First-principles data

Mn$_{6}$BGe$_{2}$ (P$\bar{6}$2m)
functional: DFT (PBEsol)
volume: 11.1 Å³/atom

Na2BrCl (P4/mmm)
functional: DFT (PBEsol)
volume: 24.2 Å³/atom

CuAg3Ge2S6 (P1)
functional: DFT (PBEsol)
volume: 20.6 Å³/atom

MgZn$_{5}$S$_{2}$Se$_{4}$ (Cm)
functional: PET-OMAD-S (machine-learned potential)
volume: 21.9 Å³/atom

Y$_{3}$AlN (Pm$\bar{3}$m)
functional: DFT (LDA)
volume: 20.6 Å³/atom

LaB$_{2}$C (R$\bar{3}$m)
functional: DFT (PBEsol)
volume: 12.6 Å³/atom

Ta$_{2}$Se$_{3}$ (P2$_{1}$/m)
functional: PET-OMat-S (machine-learned potential)
volume: 20.5 Å³/atom

RbAgO2 (C2/c)
functional: DFT (r2SCAN)
volume: 21.9 Å³/atom

Mg$_{3}$Y$_{2}$Au$_{2}$ (Cmmm)
functional: PET-OMat-S (machine-learned potential)
volume: 24.3 Å³/atom

ZnMoN$_{2}$ (P6$_{3}$mc)
functional: PET-OMat-S (machine-learned potential)
volume: 10.7 Å³/atom

Fe$_{2}$Bi$_{3}$SbF$_{16}$ (Cm)
functional: PET-OMat-S (machine-learned potential)
volume: 15.3 Å³/atom

Be2GeSiP4 (I-4)
functional: MACE-MPA-0+D3(BJ) (machine-learned potential)
volume: 16.6 Å³/atom

In$_{6}$TaVO$_{8}$ (Pmm2)
functional: hybrid DFT (HSE06)
volume: 19.9 Å³/atom

ZrTiAg8 (C2/m)
functional: DFT (PBEsol)
remark: doubtful: it relaxed to a cell whose proportions differ from the given one's by over 8%
volume: 17.0 Å³/atom

Zn$_{3}$Al$_{3}$As$_{2}$PS$_{3}$ (Cm)
functional: DFT (LDA)
volume: 20.0 Å³/atom

NaLiCO$_{3}$ (P6$_{3}$/mmc)
functional: DFT (r2SCAN)
volume: 11.8 Å³/atom
measured: NaLiCO3 (P1): volume = 10.78 Å³/atom (295 K, diffraction)

low-temperature triclinic IrTe$_{2}$
functional: DFT (r2SCAN)
volume: 25.1 Å³/atom
measured: IrTe2 (C2): volume = 23.77 Å³/atom (100 K, diffraction)

Hf3Rh4In (C2/m)
functional: PET-OMAD-S (machine-learned potential)
volume: 16.7 Å³/atom

Mg$_{3}$Hf$_{2}$ (R$\bar{3}$m)
functional: PET-MAD-S 1.6 (machine-learned potential)
volume: 22.6 Å³/atom

V6Cr2Mo3In (Immm)
functional: SevenNet-l3i5 (machine-learned potential)
volume: 14.4 Å³/atom

YZrP$_{2}$ (R$\bar{3}$m)
functional: DFT (r2SCAN)
volume: 20.4 Å³/atom

Pt$_{2}$AgS$_{3}$ (P$\bar{3}$m1)
functional: hybrid DFT (HSE06)
volume: 19.0 Å³/atom

RhPdBi$_{4}$ (P4/mmm)
functional: DFT (PBEsol)
volume: 25.0 Å³/atom

SrPd$_{2}$P$_{4}$ (I4/mmm)
functional: DFT (r2SCAN)
volume: 19.4 Å³/atom

MnFeGe (Pmmn)
functional: DFT (r2SCAN)
volume: 13.4 Å³/atom

PdNiAgIn$_{2}$ (P3m1)
functional: HISS
volume: 18.1 Å³/atom

ScAg$_{3}$P$_{2}$O$_{8}$ (C2/m)
functional: DFT (PBEsol)
volume: 12.5 Å³/atom

MgS (P6$_{3}$mc)
functional: DFT (PBEsol)
volume: 22.5 Å³/atom
measured: MgS (Fm-3m): volume = 17.61 Å³/atom (diffraction)

AgInTe2 (I-42d)
functional: PET-MAD-S 1.6+D3(BJ) (machine-learned potential)
volume: 33.4 Å³/atom
measured: volume = 33.02 Å³/atom (diffraction)

MgHgZn$_{2}$Te$_{2}$Se$_{2}$ (P1)
functional: DFT (r2SCAN)
volume: 28.2 Å³/atom

RbHg (P-1)
functional: PET-MAD-S 1.6 (machine-learned potential)
volume: 41.7 Å³/atom

Ni$_{2}$Pd$_{3}$AuZn$_{6}$ (I4mm)
functional: SevenNet-0 (machine-learned potential)
remark: doubtful: it relaxed to a cell whose proportions differ from the given one's by over 8%
volume: 14.0 Å³/atom